With PBE0@PBE, we obtain for the (11-20) face of trigonal ZnSiN2 (P3m1, #156) (7.7 Å thick layer) a computed Eg of 3.19 eV.
Calculations on the (010) surface of LiAg3Pd2H4 (Amm2) (4.6 Å film) with DFT-PBEsol yield a computed Eg of 0.00 eV.
Calculations on a (110) film of AlAs (about 10 Å thick, with Sb for the outermost As) with HSE06+D3(BJ) yield a computed Eg of 0.89 eV.
With HSE06@PBE, we obtain for the (0001) face of low quartz (SiO2) (9.2 Å thick layer) a computed Eg of 5.50 eV. In the lab, bulk SiO2 (quartz, P3121) shows a band gap of 9.0 eV (approximate).
With HSE06@PBE, we obtain for a free-standing 2D crystal of AlBN2 a computed Eg of 4.60 eV.
With GW (G0W0@PBEsol), we obtain for rock-salt LiCl (Fm-3m, #225) a computed Eg of 8.92 eV. As measured, it has a band gap of 9.4 eV (rock salt, mostly low-temperature values).
With HSE06@PBE, we obtain for the (001) surface of Na3AsS4 (P-421c) (7.2 Å film) a computed Eg of 3.30 eV.
With optB88-vdW, we obtain for a (100)-oriented film of PdNiGeSi (~8 Å thick, indexed on the ordered crystal's axes, outermost Ge replaced by Ta) a computed Eg of 0.00 eV.
With DFT-PBEsol, we obtain for the (110) face of zinc-blende ZnS (F-43m, #216) (5.7 Å thick layer) a computed Eg of 2.30 eV. Experiment gives bulk ZnS (sphalerite, F-43m) a band gap of 3.54 eV (298 K).
With PBEsol+D3, we obtain for monoclinic InSbSeTe2 (Pm, #6) a computed Eg of 0.00 eV.
With HSE06@PBE, we obtain for a free-standing 2D crystal of 2H-WTe2 (P63/mmc, #194) (2-layer-thick film) a computed Eg of 1.43 eV. Experimentally, WTe2 (1T' monolayer, Pmn21) has a band gap of 0.06 eV (monolayer, film, doped, ARPES).
Calculations on the (100) surface of WMoN2 (Pnnm) (7.3 Å film) with PBE+rVV10L yield a computed Eg of 0.00 eV.
With DFT-HSE06, we obtain for the (100) face of tetragonal ordered ZnS0.8Te0.2 (I-4m2, #119) (5.9 Å thick layer) a computed Eg of 2.29 eV.
Calculations on HfSn2S5Se (Cm) with r2SCAN+D3(BJ) yield a computed Eg of 0.97 eV.
With PBE+D3(BJ), we obtain for a free-standing 2D crystal of rhombohedral MoSeTe (R3m, #160) (2-layer-thick film) a computed Eg of 0.76 eV.
With DFT-HSE06, we obtain for zinc-blende Si0.5Ge0.5 (F-43m, #216) a computed Eg of 1.16 eV. Experimentally, Si0.5Ge0.5 (alloy, amorphous) has an optical gap of 1.45 eV (film, hydrogenated a-Si,Ge:H, about 50 at.% Ge, glow discharge, Tauc plot).
With PBE+D3(BJ), we obtain for a free-standing 2D crystal of Janus SnSSe (4-layer-thick film) a computed Eg of 0.43 eV. Experimentally, SnSSe (alloy, P-3m1) has a band gap of 1.59 eV (nanostructure, diffuse reflectance).
With DFT-PBE, we obtain for the (100) face of monoclinic FeCo2Ni2 (C2/m, #12) (3.5 Å thick layer) a computed Eg of 0.00 eV.
Calculations on the (0001) face of hexagonal Pt3In2 (P63/mmc, #194) (20.6 Å thick layer) with DFT-PBEsol yield a computed Eg of 0.00 eV. In the lab, bulk Pt3In2 (P63/mmc) shows a band gap of 0 eV (a metal, no gap).
Calculations on monoclinic In2Si2O7 (C2/m, #12) with GW (G0W0@PBEsol) yield a computed Eg of 5.26 eV.
With PW91, we obtain for the (001) face of monoclinic CoNiSi2 (P21, #4) (13.3 Å thick layer) a computed Eg of 0.00 eV.
Calculations on a free-standing 2D crystal of herzenbergite (SnS) (2-layer-thick film) with HSE06@PBE yield a computed Eg of 1.71 eV. Experiment gives SnS (orthorhombic monolayer, Pnma) an optical gap of 1.4 eV (monolayer, UV-visible absorption).
With DFT-PBEsol, we obtain for cubic ordered Al0.75In0.25N (Pm-3m, #221) a computed Eg of 1.94 eV.
Calculations on the (001) surface of PdAs2 (Pa-3) (12.2 Å film) with DFT-PBEsol yield a computed Eg of 0.00 eV.